First-principles data

* cubic TiS₂ in No. 227, under +3.38% shear between [001] and [110]: r2SCAN nearest-neighbor distance averaged over all atoms 2.424 angstrom, d_min(Ti–first shell) 2.417 angstrom, distance from Ti to its farthest first-shell neighbor 2.439 angstrom
* triclinic C₁₈H₁₀Cl₂O₂S₂ in No. 2, -1.2% uniaxial strain parallel to [100]: HISS calculated band gap 2.2 eV; vs observed: unstrained C18H10Cl2O2S2 (P-1): optical gap = 2.08 eV (295 K, optical spectroscopy)
* monoclinic C₅FeSe₅ in No. 15, -1% (100) biaxial strain: HSE06 effective mass of electrons 3.12 m0
* cubic perovskite SrSnO₃: CHGNet 0.3.0 (machine-learned potential) volume per atom 14 Å³/atom; vs observed: SrSnO3 (Pnma): volume = 13.13 Å³/atom (diffraction)
* CaSnCl6 in R-3, on the lattice of CaTiCl6: HSE06 K0 24 GPa
* monoclinic MnCo₄Ni in No. 10, fixed MnCo₄Pd cell: PBEsol calculated band gap 0.0 eV
* Ruddlesden-Popper Ba₂ZrO₄, under +4.5% shear between [001] and [100]: vdW-DF2 (remark: doubtful) effective mass of electrons 0.61 m0
* rhombohedral Cd₃MnS₂Se₂ in No. 166: r2SCAN (remark: doubtful) mean density of states in a window of roughly ±0.2 eV centred on EF 0.091 states/eV per atom
* Nb6C in P-31m: HSE06 volume per atom 17 Å³/atom
* WMoAs2Br2 in P3m1, +2% biaxial strain in the (0001) plane: rev-vdW-DF2 calculated band gap 0.5 eV
* orthorhombic Nb₂GaSn₃ in No. 43: HSE06 mean density of states in a window of roughly ±0.4 eV centred on EF 0.382 states/eV per atom
* orthorhombic MoPd in No. 51: OFR2 formation enthalpy 0.0 eV/atom